Computed values

Formula	Symmetry	System	Theory	Remark	Highest zone-center phonon frequency [cm⁻¹]	observed
orthorhombic CdZnO$_{2}$	Pmc2$_{1}$	+0.75% equibiaxial strain in (010)	PET-OMat-S (machine-learned potential)	without LO-TO splitting	495	-
L12 LiAl$_{3}$	-	-	CHGNet 0.3.0 (machine-learned potential)	without LO-TO splitting	325	-
tetragonal diplatinum silicide	-	under uniaxial strain of +3.6% in the [100] direction	DFT (PBEsol)	without LO-TO splitting	351	-
tetragonal niobium arsenide (NbAs)	I4$_{1}$md	+2.4% equibiaxial strain in (001)	DFT (PBEsol)	without LO-TO splitting	256	unstrained NbAs (body-centred tetragonal, non-centrosymmetric (C4v), I41md): highest zone-centre phonon 275 cm⁻¹ (single crystal, 300 K, Raman spectroscopy)
rhombohedral HgZnSeTe	R3m	-	DFT (r2SCAN)	without LO-TO splitting	205	-
Al$_{2}$SeS	-	2D form	PET-MAD-S 1.6 (machine-learned potential)	without LO-TO splitting	457	-
2H delafossite cuprous aluminate	-	uniaxial strain ∥ [0001]: -4.5%, transverse dimensions constant	rigid-ion Morse (force field)	without LO-TO splitting	1194	unstrained CuAlO2 (delafossite, R-3m): highest zone-centre phonon 767 cm⁻¹ (powder, Raman spectroscopy)
GeSSe	P3m1	-	PBE+D3(BJ)	without LO-TO splitting	350	-
BaSnO3	Pm-3m	at 8 GPa	rigid-ion Morse (force field)	without LO-TO splitting	727	BaSnO3 (cubic perovskite, Pm-3m): highest zone-centre phonon 723 cm⁻¹ (single crystal, LO3 mode, flux-grown, far-IR spectroscopy)
TaNbMo3	Cm	-	PET-MAD-S 1.6 (machine-learned potential)	without LO-TO splitting	227	-
Sr3ZrTi2O9	P-3m1	-	WC	without LO-TO splitting	851	-
tetragonal PbSi$_{2}$Ge$_{3}$	I$\bar{4}$m2	-	SevenNet-l3i5 (machine-learned potential)	without LO-TO splitting	348	-
1T-TaSe2	P-3m1	+2% biaxial strain in the (0001) plane	rev-vdW-DF2	without LO-TO splitting	252	-
TiCoSi	P-62m	-0.5% biaxial strain in the (0001) plane	SevenNet-0 (machine-learned potential)	without LO-TO splitting	397	-
orthorhombic InAl$_{2}$N$_{3}$	Immm	lattice fixed to that of GaAl$_{2}$N$_{3}$	DFT (PBE)	without LO-TO splitting	828	-
tetragonal VIr	-	(001)-plane biaxial strain: +1.5%, cell clamped out of plane	PET-OMat-S (machine-learned potential)	without LO-TO splitting	200	-